According to HSEsol, elpasolite caesium silver bismuth chloride has a volume per atom of 30.6 Å^3/atom. In the lab, it shows a volume of 31.43 Å³/atom (293 K, diffraction).
According to PBE0, scheelite gadolinium lithium fluoride has a volume per atom of 12.5 Å^3/atom.
According to r2SCAN+D4, calcium subnitride [R-3m] has a volume per atom of 23.8 Å^3/atom. When it is measured, the volume is 24.02 Å³/atom (298 K, diffraction).
According to r2SCANh, ErBiW₂O₉ [Pnma] has a volume per atom of 13.5 Å^3/atom. When it is measured, the volume is 13.79 Å³/atom (293 K, diffraction).
At the r2SCAN0 level, Ni [Fm-3m] shows a volume per atom of 12.0 Å^3/atom. In experiments on it, the volume is 10.94 Å³/atom (diffraction).
At the SCAN level, SrIn₂As₂ [P6₃/mmc] shows a volume per atom of 28.2 Å^3/atom.
According to SCAN, Pt5Se4 [P21/c] has a volume per atom of 18.4 Å^3/atom. In the lab, it shows a volume of 18.35 Å³/atom (diffraction).
At the optB86b-vdW level, wolframite-type nickel(II) tungstate shows a volume per atom of 10.6 Å^3/atom. Experiment gives NiWO4 (P2/c) a volume of 10.65 Å³/atom (diffraction).
At the OFR2 level, Cr [Im-3m] shows a volume per atom of 11.7 Å^3/atom. When Cr (Im-3m) is measured, the volume is 11.99 Å³/atom (diffraction).
According to r2SCAN-L, cubic thallous iodide has a volume per atom of 38.5 Å^3/atom. In the lab, it shows a volume of 36.99 Å³/atom (diffraction).
At the r2SCAN level, half-Heusler TiNiSb shows a volume per atom of 17.3 Å^3/atom. Measurements on TiNiSb (F-43m) find a volume of 16.92 Å³/atom (diffraction).
At the r2SCAN level, RuIn₃ [P4₂/mnm] shows a volume per atom of 22.5 Å^3/atom.
At the vdW-DF-cx level, RhPb [P6/mmm] shows a volume per atom of 20.7 Å^3/atom. Experimentally, it has a volume of 20.61 Å³/atom (diffraction).
According to PET-OMATPES (a learned potential that was trained on r2SCAN), at its own relaxed structure and not DFT's, rocksalt tantalum monocarbide [Fm-3m] has a volume per atom of 11.1 Å^3/atom. Experiment gives it a volume of 11.04 Å³/atom (diffraction).
At the PBE level, MnNi [P4/mmm] shows a volume per atom of 11.7 Å^3/atom. When it is measured, the volume is 11.89 Å³/atom (diffraction).
According to revPBE+D3, gold monoselenide [C2/m] has a volume per atom of 21.3 Å^3/atom. In the lab, it shows a volume of 23.02 Å³/atom (diffraction).
According to rev-vdW-DF2, half-Heusler HoNiSb has a volume per atom of 20.7 Å^3/atom. In the lab, HoNiSb (F-43m) shows a volume of 20.74 Å³/atom (diffraction).
According to revPBE+D3, LaAl [Cmcm] has a volume per atom of 25.1 Å^3/atom.
At the vdW-DF3-opt2 level, malayaite (CaSnSiO₅) shows a volume per atom of 12.3 Å^3/atom. In the lab, it shows a volume of 12.17 Å³/atom (diffraction).
According to r2SCAN+D4, Heusler Co2FeGe [Fm-3m] has a volume per atom of 11.5 Å^3/atom.
At the rVV10 level, Fe₂Mo₃O₈ [P6₃mc] shows a volume per atom of 11.3 Å^3/atom. In experiments on Fe2Mo3O8 (P63mc), the volume is 11.20 Å³/atom (diffraction).
According to SCAN, Pb₂V₂O₅(SeO₃)₂ [P-1] has a volume per atom of 14.0 Å^3/atom. Experimentally, it has a volume of 14.04 Å³/atom (293 K, diffraction).
According to PBE, NaB3O5 [P21/c] has a volume per atom of 11.6 Å^3/atom. Measurements on NaB3O5 (P21/c) find a volume of 11.12 Å³/atom (diffraction).
At the r2SCAN+rVV10 level, fluorite cadmium(II) fluoride [Fm-3m] shows a volume per atom of 12.9 Å^3/atom. In experiments on it, the volume is 13.03 Å³/atom (diffraction).